Computed values

- Ni2VGa (P4/mmm): DFT (r2SCAN) average volume per atom 12.0 Å3/atom [expt.: Ni2VGa (Fm-3m): volume = 12.23 Å³/atom (diffraction)]
- monoclinic AgAsOS (P2_1): DFT (r2SCAN) electron band mass 0.72 m0
- C15H5BBr6F2N2 (C2/c): r²SCAN+rVV10 formation enthalpy -0.16 eV atom⁻¹
- monoclinic Na3Fr2I5 (C2/m): r²SCAN+rVV10 mean net atomic charge of Fr from Bader analysis 0.82 e, mean net atomic charge of Na from Bader analysis 0.87 e, mean net atomic charge of I from Bader analysis -0.85 e